Computed values

Calculations on AsCdGdO [P4/nmm] (using the GdZnAsO cell parameters) with v2-sregTM yield a maximum local spin moment of 6.777 Bohr magnetons.
With WC, we obtain for perovskite yttrium chromite (remark: not the ground state) a maximum local spin moment of 2.539 Bohr magnetons. Measurements on it find an ordered moment of 2.96 μB (for Cr, 4.2 K).
Calculations on CoNbSe2 [P-4m2] (under biaxial strain of +1.2% in the (001) plane) with HSEsol yield a maximum local spin moment of 1.839 Bohr magnetons.
With HSE06, we obtain for F6In2MoNa [P4/mmm] (P4/mmm ordering, 67% unlike pairs) a maximum local spin moment of 2.588 Bohr magnetons and an energy relative to the ordered Fm-3m structure of 64.70 meV atom⁻¹.
Calculations on Cl4MnSr [P2/m] with r2SCAN yield a maximum local spin moment of 4.548 Bohr magnetons.
With PBEsol+U, we obtain for O4SnV [I41md] (up-up-down-down magnetic structure) a maximum local spin moment of 0.976 Bohr magnetons and an energy with respect to the calculation started from parallel spins of 0.985 meV per V atom.
Calculations on C12H11Cl3CoN6 [P-1] (at 1 GPa) with r2SCAN+SOC yield a maximum local spin moment of 2.556 Bohr magnetons and a maximum absolute local orbital moment of 0.088 Bohr magnetons.
Calculations on barium manganese arsenide [I4/mmm] ((100) plane strained biaxially by +2%, remaining dimensions unchanged) with PBEsol yield a maximum local spin moment of 3.309 Bohr magnetons, a strain energy E_s of 6.335 meV atom⁻¹ and an avg. in-plane stress (+ = tension) of 2.441 GPa. When unstrained BaMn2As2 (tetragonal ThCr2Si2-type, I4/mmm) is measured, the ordered moment is 3.88 μB (for Mn, 10 K, neutron powder diffraction).